DFT results

formula, space group, functional, remark, result, measured
Ra5Mn2O9, Imm2, r²SCAN+U, -, largest atomic moment 2.59 μB; magnetisation 0.00 T; lead of parallel spins over the best other order -2 meV per magnetic atom, -
TlVCl3, P63/mmc, r²SCANh, -, largest atomic moment 2.42 μB; magnetisation 0.00 T; lead of parallel spins over the best other order -131 meV per magnetic atom, -
alpha-quartz-type FePO4, P3121, r²SCAN+U, -, largest atomic moment 3.86 μB; magnetisation 0.00 T; lead of parallel spins over the best other order -16 meV per magnetic atom, "FePO4 (Pnma): ordered moment 4.15 μB (for Fe, at 2 K, by neutron diffraction, on a powder)"
TmMn6GaGe5, I-4m2, r2SCAN, 4f moments left out, largest atomic moment 3.71 μB; magnetisation 0.00 T; size of the spin polarisation at Fermi level 0.0 %; lead of parallel spins over the best other order -26 meV per magnetic atom, -
KCrF4, Cmcm, r²SCAN+U, -, largest atomic moment 2.37 μB; magnetisation 0.00 T; lead of parallel spins over the best other order -20 meV per magnetic atom, -
Rb2HgNiF6, Fm-3m, r²SCAN+U, -, largest atomic moment 1.73 μB; magnetisation 0.00 T; lead of parallel spins over the best other order -10 meV per magnetic atom, -
Mn(BF4)F, Cmc21, r²SCAN+U, -, largest atomic moment 4.13 μB; magnetisation 0.00 T; lead of parallel spins over the best other order -12 meV per magnetic atom, -
LiWN2Cl4, I-4, r²SCAN+U+rVV10, -, largest atomic moment 1.33 μB; magnetisation 0.21 T, -